Formula; Symmetry; Case; Theory; Remark; Result; expt.
ScGa2AlO6; R3; -; LAK; doubtful: it includes the strain energy of another functional's geometry; energy of formation -2.85 eV per atom; -
ordered In0.5Ga0.5As; P3m1; keeping the InGaP2 lattice; GGA-PBE; -; theoretical smallest direct gap 0.155 eV; In0.5Ga0.5As (alloy, F-43m): band gap = 0.72 eV (polycrystal, 300 K, direct, n = 5e16 to 2.5e18 cm-3, photoconductivity)
In2GaN3; P3m1; -; PET-MAD-S 1.6 (machine-learned potential); -; volume 14.2 Å³ per atom; -
YGa2; P6/mmm; under uniaxial strain of +1.5% in the [0001] direction; LDA; -; volume 19.8 Å³ per atom; unstrained YGa2 (P6/mmm): volume = 21.05 Å³/atom (diffraction)
MoSSe; -; 2D form, biaxially strained in plane by +4.8%; Stillinger-Weber (force field); -; "energy relative to the unstrained cell 48.61 meV/atom; mean in-plane stress, positive in tension 4.819 N/m"; -
TaSbO5; P2/m; +0.8% equibiaxial strain in (001); GGA-PBE; -; volume 14.2 Å³ per atom; -
NbSSe; -; 2D form, biaxially strained in plane by +3%; PET-OMat-S (machine-learned potential); -; lowest optical phonon at the zone centre (negative if imaginary) 150.1 cm⁻¹; -
wurtzite Si0.5Ge0.5; -; -; revPBE; -; lowest optical phonon at the zone centre (negative if imaginary) 74.77 cm⁻¹; -
BaFCl; P4/nmm; -; LDA; -; theoretical band gap 5.07 eV; -
NiCo2O4; Fd-3m; -; GGA-PBEsol; -; "density 6.313 g/cm³; mean distance to the nearest neighbour 1.897 Å; lattice constant a 7.970 Å; mean distance from the O site to its 4 nearest neighbours 1.897 Å"; density = 5.99 g/cm³ (spinel, powder, theoretical (X-ray) density), a = 8.11 Å (spinel)
Ba2BiNbO6; P4/mmm; at a pressure of 4.5 GPa; WC; -; volume 15.3 Å³ per atom; -
zirconium triselenide (ZrSe3); P2_1/m; under uniaxial strain of -0.75% in the [100] direction; r2SCAN+D3(BJ); -; "longest distance from Se to its first shell of neighbours 2.868 Å; mean transverse strain 0.096 %"; -